{"compound": "Kr (krypton)", "space_group": "Pm-3n, #223", "system": "at 1.5 GPa", "method": "DFT (LDA)", "average volume per atom [A^3/atom]": 34}
{"compound": "Cu₂LaPt₃", "space_group": "Cmmm, #65", "method": "DFT-r2SCAN", "average volume per atom [A^3/atom]": 17}
{"compound": "AuH₃Sr", "space_group": "R3m, #160", "method": "DFT-r2SCAN", "average volume per atom [A^3/atom]": 14}
{"compound": "Al₄Ru₅W", "space_group": "P4/mmm, #123", "method": "BLYP", "average volume per atom [A^3/atom]": 15}
{"compound": "ZrVI6", "space_group": "P-31m", "method": "DFT (LDA)", "remark": "not the ground state", "average volume per atom [A^3/atom]": 34}
{"compound": "AgKO₂", "space_group": "Pmmm, #47", "method": "SevenNet-l3i5+D3(BJ) (machine-learned potential)", "average volume per atom [A^3/atom]": 16}
{"compound": "AgCd2GaTe4", "space_group": "I-42m", "system": "+1% biaxial strain in the (001) plane", "method": "DFT-r2SCAN", "average volume per atom [A^3/atom]": 33}
{"compound": "zinc-blende gallium mononitride", "space_group": "F-43m, #216", "system": "+2.25% uniaxial strain parallel to [111]", "method": "WC", "average volume per atom [A^3/atom]": 12, "measured": "unstrained GaN (P63mc): volume = 11.52 Å³/atom (diffraction)"}
{"compound": "MgGa₂Se₄ (magnesium gallium selenide)", "space_group": "P-42m, #111", "method": "DFT-HSE06", "average volume per atom [A^3/atom]": 26}
{"compound": "AlPdSi₂Sr", "space_group": "I-4m2, #119", "method": "SevenNet-0 (machine-learned potential)", "average volume per atom [A^3/atom]": 19}
{"compound": "WSCl₄ (tungsten sulfide tetrachloride)", "space_group": "P-1, #2", "method": "PET-MAD-S 1.6+D3(BJ) (machine-learned potential)", "average volume per atom [A^3/atom]": 26, "measured": "volume = 26.27 Å³/atom (diffraction)"}
{"compound": "Ag₂InY₃", "space_group": "P4/mmm, #123", "method": "PET-OMAD-S (machine-learned potential)", "average volume per atom [A^3/atom]": 24}
{"compound": "L12 Cu₃Pd", "space_group": "Pm-3m, #221", "method": "DFT-r2SCAN", "average volume per atom [A^3/atom]": 12, "measured": "volume = 12.56 Å³/atom (diffraction)"}
{"compound": "AuBa₄Cl₂CuO₄", "space_group": "C2/m, #12", "method": "SevenNet-0 (machine-learned potential)", "average volume per atom [A^3/atom]": 26}
{"compound": "ordered Ba₀.₂₅Ca₀.₇₅Pb₂", "space_group": "R32, #155", "method": "DFT-HSE06", "average volume per atom [A^3/atom]": 37}
{"compound": "CdSe", "space_group": "R3m", "method": "DFT-r2SCAN", "average volume per atom [A^3/atom]": 29, "measured": "CdSe (P63mc): volume = 28.05 Å³/atom (diffraction)"}
{"compound": "ZnSe", "space_group": "R3m", "method": "DFT (LDA)", "average volume per atom [A^3/atom]": 22, "measured": "ZnSe (F-43m): volume = 22.55 Å³/atom (diffraction)"}
{"compound": "Au₃PtSr₂", "space_group": "R-3m, #166", "method": "DFT-r2SCAN", "average volume per atom [A^3/atom]": 22}
{"compound": "Cu₆IrRh", "space_group": "P4/mmm, #123", "method": "DFT-r2SCAN", "average volume per atom [A^3/atom]": 12}
{"compound": "NiTe₄V₂", "space_group": "C2/m, #12", "method": "MACE-MPA-0 (machine-learned potential)", "average volume per atom [A^3/atom]": 22}
{"compound": "PF₅ (pentafluorophosphorane)", "space_group": "P6₃/mmc, #194", "method": "PET-MAD-S 1.6+D3(BJ) (machine-learned potential)", "average volume per atom [A^3/atom]": 13}
{"compound": "ordered Ta₀.₅Nb₀.₅Mo", "space_group": "F-43m, #216", "method": "rMS-RPBEl", "average volume per atom [A^3/atom]": 17}
{"compound": "GeSiSn", "space_group": "Imm2, #44", "method": "SevenNet-l3i5 (machine-learned potential)", "average volume per atom [A^3/atom]": 26}
{"compound": "AlCrF₆", "space_group": "R-3, #148", "method": "PBEsol+U", "average volume per atom [A^3/atom]": 11}
{"compound": "Mg3BN3", "space_group": "P4/mmm", "system": "+3% biaxial strain in the (001) plane", "method": "rMS-RPBEl", "average volume per atom [A^3/atom]": 12, "measured": "unstrained Mg3BN3 (P63/mmc): volume = 12.46 Å³/atom (diffraction)"}
{"compound": "AgLaTe₂", "space_group": "P-42₁m, #113", "method": "DFT-PBEsol", "average volume per atom [A^3/atom]": 32}
{"compound": "Au₅V₃", "space_group": "Amm2, #38", "method": "DFT-HSE06", "remark": "doubtful", "average volume per atom [A^3/atom]": 17}
{"compound": "NSc₂", "space_group": "P6₃mc, #186", "method": "r²SCAN+SOC", "average volume per atom [A^3/atom]": 16}
{"compound": "Ba2IrPtO6", "space_group": "Fm-3m", "method": "PET-OMat-S (machine-learned potential)", "remark": "not the ground state", "average volume per atom [A^3/atom]": 14}
{"compound": "IrCu2Al3", "space_group": "Cmmm", "method": "DFT-r2SCAN", "average volume per atom [A^3/atom]": 13}
{"compound": "CdIn₂SeTe₃", "space_group": "P1, #1", "method": "PET-OMat-S+D3(BJ) (machine-learned potential)", "average volume per atom [A^3/atom]": 33}
{"compound": "Ba₂BrH₃", "space_group": "P-3m1, #164", "method": "mBEEF", "average volume per atom [A^3/atom]": 23, "measured": "volume = 21.56 Å³/atom (diffraction)"}